PBEsol run on orthorhombic CoTe2(010) surface (Pnnm, No. 58), 9.4 Å film (remark: doubtful) finished: maximum local spin moment = 0.099 Bohr magnetons
PBE run on HfNb2MnP2 (Pmn2_1, No. 31) finished: calculated band gap = 0.00 eV
WC run on InGa3C3 (P-6m2, No. 187) (remark: doubtful: it includes the strain energy of another functional's geometry) finished: formation energy = 0.69 eV per atom
r²SCAN run on pyrite-type PdAs2, neutral interstitial palladium (Pd_i), 24-atom cell finished: density of states within about 0.4 eV of the Fermi energy = 0.322 states/eV per atom
LDA run on Ti3CN2(001) surface (I4/mmm, No. 139), 19.1 Å film finished: density of states within about 0.2 eV of the Fermi energy = 0.347 states/eV per atom
LDA run on HfTa2C3 (P-3m1, No. 164), neutral tantalum monovacancy (VTa), 24-atom cell, from the pure elements (remark: doubtful: it includes the strain energy of another functional's geometry) finished: defect formation energy = 6.37 eV
r2SCAN+D3(BJ) run on InGaAlAs3(010) surface (Imm2, No. 44), 6.2 Å film finished: surface energy per unit area = 0.88 J m-2
AM05 run on GeBi2Te4 (R3m, No. 160) (remark: doubtful: it includes the strain energy of another functional's geometry) finished: formation energy = -0.14 eV per atom; vs measured: GeBi2Te4 (R-3m): formation enthalpy = -114 kJ/mol
PBE+D3(BJ) run on TaWS2Se2 (Cm) finished: formation energy = -0.86 eV per atom
r²SCAN run on tetragonal SrTiO3(100) surface (I4/mcm, No. 140), 8.3 Å film finished: CBM depth below vacuum = 3.56 eV; vs measured: SrTiO3 (Pm-3m): electron affinity = 3.9 eV
SevenNet-l3i5 (machine-learned potential) run on In2Ga4PSbAs4 (Pm, No. 6) finished: formation energy = -0.27 eV per atom
LDA run on MgCuO2 (I4_1/amd, No. 141) finished: unit-cell edge length a = 3.999 Å, c = 9.062 Å
MACE-MPA-0+D3(BJ) (machine-learned potential) run on ordered Cd0.5Hg0.5S0.5Se0.5 (P3m1, No. 156) finished: formation energy = -0.42 eV per atom
PET-MAD-S 1.6 (machine-learned potential) run on ordered Sn0.5Si0.5O2(010) surface (Cmmm, No. 65), 6.5 Å film finished: surface energy per unit area = 1.17 J m-2
PBEsol run on PdAu (P-6m2), (11-20) surface, 7.0 Å film finished: mean nearest-neighbour (NN) spacing = 2.690 Å, z_max − z_min of the slab's atomic positions = 5.529 Å, shortest nearest-neighbor distance = 2.620 Å
MACE-MPA-0+D3(BJ) (machine-learned potential) run on WSTe (P6_3mc, No. 186), sheet, 5 layers finished: cleavage energy Ecl = 0.72 J m-2
r²SCAN run on Nb3W3C5 (Cm, No. 8) finished: density of states within about 0.4 eV of the Fermi energy = 0.397 states/eV per atom
r2SCAN+rVV10 run on Ru2P(111) surface (Fm-3m, No. 225), 15.8 Å film finished: workfunction = 4.80 eV
PBEsol run on Mn3Ir, (0001) film, about 8 Å thick, with Mg for the outermost Mn finished: mean nearest-neighbour (NN) spacing = 2.438 Å, geometric thickness (center to center of the outermost atoms) = 6.938 Å, first-neighbor distance from a substitutional site to the film's host atoms = 2.642 Å
LDA run on B2 IrAl (Pm-3m, No. 221), gallium substitutional on aluminum (GaAl), 1 in 16 (remark: doubtful) finished: density of states within about 0.4 eV of the Fermi energy = 0.272 states/eV per atom
LDA run on ordered W0.5Mo0.5S2 (P-6m2, No. 187) finished: calculated max. energy gap near EF = 0.838 eV, calculated energy of the lowest unoccupied state relative to the highest occupied state = 0.838 eV; vs measured: W0.5Mo0.5S2 (alloy, P63/mmc): band gap = 1.4 eV (photoluminescence at ambient conditions)
PBEsol run on Co2NiSi6 (C2/m), Ge substituting for Si (next to 4 Co), 1 in 24 finished: unit-cell edge length a = 5.341 Å, length of lattice vector b = 5.335 Å, c = 8.433 Å, avg. dopant–NN distance (4 neighbors) = 2.351 Å, relative variation of the volume per atom = 0.619 %
PBE run on cubic Laves phase TaCo2, palladium substitutional on cobalt (PdCo), 1 in 16 finished: substitution energy = 0.60 eV
rev-vdW-DF2 run on ordered MoS1.25Se0.25Te0.5 (P3m1, No. 156), neutral interstitial tellurium (Te_i), 36-atom cell finished: maximum atomic displacement in the host lattice = 1.479 Å
SevenNet-l3i5 (machine-learned potential) run on rock-salt LaTe (Fm-3m), (110) surface, 11.3 Å film finished: surface energy per unit area = 0.56 J m-2
HSE06@PBE run on TlTaS3(010) surface (Pnma, No. 62), 5.2 Å film finished: CBM depth below vacuum = 4.50 eV
rev-vdW-DF2 run on SnSb2Te4 (R-3m, No. 166), sheet, 2 layers finished: CBM depth below vacuum = 4.51 eV
PBEsol run on RbCuBr3(010) surface (Pbcn, No. 60), 6.1 Å film (remark: not the ground state) finished: surface energy per unit area = 0.09 J m-2
PBE run on ordered W0.5Mo0.5N(11-20) surface (P3m1, No. 156), 7.3 Å film finished: workfunction = 4.00 eV
BLYP run on SnGe3O4, sheet (remark: doubtful) finished: CBM depth below vacuum = 2.60 eV
PBEsol run on Ga4PN2As (Amm2, No. 38) finished: energy relative to the composition-weighted average of Ga4P3As and Ga4N3As in their Amm2 forms = 75.18 meV atom⁻¹
r2SCAN+D3(BJ) run on MgCuO3(0001) surface (R-3, No. 148), 18.2 Å film finished: maximum local spin moment = 0.841 Bohr magnetons